Computed values

At the PBEsol level, GaCu$_2$Ag intermetallic (P4/mmm, tetragonal) (same cell size and shape as AuCu$_2$Ag) shows a Debye temperature from elastic constants of 245.2 K.
According to PBEsol+DMFT, vanadium selenide (V$_5$Se$_4$) (I4/m, tetragonal) (same cell size and shape as Ta$_5$Se$_4$) has a calculated E$_{gap}$ of 0.00 eV.
According to r2SCAN, Sr3V2Se7 (I4/mmm) has a magnetic moment of 0.19 μB per atom.
According to AM05, lanthanum gold oxide (LaAuO$_2$) (Pnnm, orthorhombic) has an electron effective mass m* of 0.40 m_0.
At the r2SCAN level, tin zinc telluride (Sn$_4$ZnTe$_5$) (I4/mmm, tetragonal) shows a formation energy of -0.23 eV atom⁻¹.
At the r2SCAN level, AgAuZnSiS$_4$ (I-4, tetragonal) ((001) biaxial strain, ε = +2%) shows an electron effective mass m* of 0.19 m_0.
At the revTPSS level, molybdenum selenide (MoSe$_2$) (P-6m2, hexagonal) (at 1.5 GPa) shows a strong-absorption onset (α = 10 μm⁻¹) of 1.809 eV, a 589 nm reflectivity of 43.85 %, a refractive index n (λ = 589 nm) of 4.765, an Im(ñ) at 589 nm of 0.843, a refractive index n (λ = 193 nm) of 1.381 and an Im(ñ) at 193 nm of 2.397. In experiments on MoSe2 (2H, P63/mmc) at ambient pressure, the refractive index is 4.83 (at 750 nm, Kramers-Kronig reflectivity).
According to PBEsol, ScFe2Ga4 (I4/mmm) has a cell length a of 6.300 Å, a c of 4.971 Å, a density of 7.332 g cm⁻³, an average nearest-neighbor distance ⟨d$_{NN}$⟩ of 2.533 Å, a smallest first-neighbour distance of iron of 2.486 Å and a maximum distance from Fe to its first-shell neighbors of 2.589 Å.
According to GAM, alpha-SnSe (Pnma) (+3.6% shear strain between [100] and [010]) has a directionally averaged hole effective mass (harmonic mean) of 0.313 m_0 and a median optical excitation energy of 2.805 eV. Experiment gives unstrained SnSe (orthorhombic, Pnma) a hole mass of 0.15 m_e (density-of-states).
According to r2SCAN, K$_2$BaMnV$_2$O$_8$ (P-3m1, trigonal) ((11-20) biaxial strain, ε = -1%) has an atomic volume of 14.6 Å3/atom. Experimentally, unstrained K2BaMnV2O8 (P-3m1) has a volume of 15.02 Å³/atom (293 K, diffraction).
According to r2SCAN, AgCu2Sb4 (R-3m) has a calculated E$_{gap}$ of 0.00 eV.
At the LDA level, PtVGeSi (P4mm) shows an atomic volume of 14.1 Å3/atom.
At the MN12-L level, yttrium iron iridium silicide (YFeIrSi$_2$) (I-4m2, tetragonal) shows a density of states within about 0.2 eV of the Fermi energy of 0.392 states/eV per atom.
According to PBEsol+DMFT, scandium nickel sulfide (Sc$_2$Ni$_2$S$_7$) (Fd-3m, cubic) has a maximum dynamically screened moment of a d shell in the paramagnetic state of 0.069 Bohr magnetons, a max. d-shell μ$_{inst}$ of 0.977 Bohr magnetons and a quasiparticle mass enhancement factor m*/m$_b$ of 1.080.
According to r2SCAN, Zr$_2$TiRh$_3$ intermetallic (Immm, orthorhombic) (+4.5% [001] uniaxial strain, lateral dimensions fixed) has a density of states within about 0.2 eV of the Fermi energy of 0.412 states/eV per atom and a σ (uniaxial, tension positive) of 10.20 GPa.
At the r2SCAN level, Be$_2$Ge$_2$PSbAs$_2$ (P1, triclinic) (P1 configuration, 67% heteroatomic pairs) shows a density of 4.724 g cm⁻³ and an average nearest-neighbor distance ⟨d$_{NN}$⟩ of 2.272 Å.
At the r2SCAN level, Ca$_4$P$_2$ClI (R-3m, rhombohedral) shows a directionally averaged hole effective mass (harmonic mean) of 0.770 m_0.
At the PBEsol+DMFT level, Nd2MnReSn2 (P-4m2) shows a maximum dynamically screened moment of a d shell in the paramagnetic state of 3.160 Bohr magnetons and a max. d-shell μ$_{inst}$ of 3.390 Bohr magnetons.
According to r2SCAN, VIr$_4$Co$_3$ intermetallic (I4/mmm, tetragonal) (remark: doubtful) has a bulk modulus K of 211 GPa.
At the PBEsol level, yttrium zirconium nitride (Y$_4$ZrN$_5$) (I4/m, tetragonal) shows a density of states within about 0.2 eV of the Fermi energy of 0.143 states/eV per atom.
At the HSEsol+SOC level, lead zirconium tantalum oxide (Pb$_2$ZrTaO$_6$) (Fm-3m, cubic) shows a calculated E$_{gap}$ of 0.00 eV.
According to r2SCAN, indium bismuth telluride (In$_2$BiTe) (R-3m, rhombohedral) has a density of states within about 0.2 eV of the Fermi energy of 0.349 states/eV per atom and a mean magnitude of the group velocity on the Fermi surface of 9.851 10⁵ m/s.
At the PET-OMat-S (machine-learned potential) level, Ba$_3$SrW$_2$O$_6$F$_8$ (P1, triclinic) shows a frequency of the lowest Γ-point optical mode (negative values denote imaginary frequencies) of 55.12 1/cm.
According to LAK, ZrRuSi (P-62m) (+4.5% uniaxial strain along [11-20]) has a refractive index n (λ = 193 nm) of 1.857 and an Im(ñ) at 193 nm of 1.815.
At the HSE06+D3(BJ) level, C$_5$H$_5$Br$_2$N (Pca2$_1$, orthorhombic) shows an atomic volume of 13.1 Å3/atom. In experiments on it, the volume is 13.58 Å³/atom (297 K, diffraction).
According to r2SCAN, NaBaTiBiO6 (F-43m) has an atomic volume of 13.3 Å3/atom.
According to HSE06, Ga$_3$AlBSb$_5$ (R3m, rhombohedral) ((0001) biaxial strain, ε = +3%) has a density of states within about 0.2 eV of the Fermi energy of 0.039 states/eV per atom, an E$_{strain}$ of 18.38 meV atom⁻¹ and a mean biaxial stress (tension positive) of 3.483 GPa.
At the WC level, Ti$_2$Mo$_2$CN (Imm2, orthorhombic) shows a density of states within about 0.2 eV of the Fermi energy of 0.818 states/eV per atom.
According to N12, Ni2AuSn4 (R-3m) (at 8 GPa) has a density of states within about 0.2 eV of the Fermi energy of 0.341 states/eV per atom.
At the HSE06 level, titanium silver boride (TiAgB) (P-3m1, trigonal) shows a density of states within about 0.2 eV of the Fermi energy of 0.285 states/eV per atom.
At the SevenNet-0 (machine-learned potential) level, platinum selenide (Pt$_6$Se) (R-3m, rhombohedral) shows a formation energy of 0.15 eV atom⁻¹.
According to HSE06, 36H-SiC (P3m1, trigonal) ((0001) biaxial strain, ε = -1.5%) has a calculated E$_{gap}$ of 2.65 eV. In experiments on unstrained SiC (α (hexagonal), P63mc), the band gap is 3.0 eV.